Mg<sub>3</sub>Hf<sub>3</sub>Ir<sub>3</sub>In<sub>2</sub>Ga [Imm2]
functional: DFT (LDA)
remark: doubtful
electron effective mass: 1.05 m0

iodine dioxide fluoride [Cc], (010) in-plane biaxial strain of +3%
functional: PBEsol+D3(BJ)
remark: doubtful: it relaxed to a cell whose proportions differ from the given one's by over 8%
energy relative to the unstrained structure: 6.140 meV per atom
average in-plane stress (tensile positive): 2.211 GPa

gamma-dinickel orthosilicate
functional: optB88-vdW
largest local spin magnetic moment μ<sub>spin</sub>: 1.558 Bohr magnetons
experiment: Ni2SiO4 (Pnma): ordered moment 2.08 μB (for Ni, the larger of two sites' moments, at 2 K, by neutron diffraction, on a powder)

γ′-TiCo<sub>3</sub>
functional: DFT-PBEsol
remark: doubtful: the run may have ended in a false, metastable or unconverged electronic or spin state
largest local spin magnetic moment μ<sub>spin</sub>: 0.948 Bohr magnetons

CuNiGe<sub>3</sub>O<sub>8</sub> [Cm], (100) in-plane biaxial strain of -1.5%
functional: DFT-HSE06
maximum first-shell O–neighbour separation r<sub>max</sub>: 2.105 Å
(100) out-of-plane strain: 1.039 %

Zn<sub>5</sub>Se<sub>2</sub>Te<sub>3</sub> [I-4m2]
functional: DD-PBE0+SOC
calculated smallest valence-to-conduction band gap at the same k-point: 1.643 eV

ScCu<sub>4</sub>In [F-43m], +0.8% uniaxial deformation along [001]
functional: OFR2
average volume per atom: 14.2 Å^3/atom

Mg2Cd3Te5 [I-4m2], +2.4% uniaxial strain along [100], other dimensions held
functional: DFT-PBEsol
remark: doubtful
static relative permittivity: 10.3

BaPdInAl [R3m]
functional: DFT-r2SCAN
calculated band gap: 0.00 eV

Ta2NbB4 [Immm]
functional: r²SCAN+SOC
average volume per atom: 10.3 Å^3/atom

Ti<sub>3</sub>HfAl<sub>8</sub> [P3m1]
functional: DFT-r2SCAN
calculated band gap: 0.00 eV

LaAuZn2Ge [I4mm]
functional: DFT-PBEsol
bulk elastic modulus: 93 GPa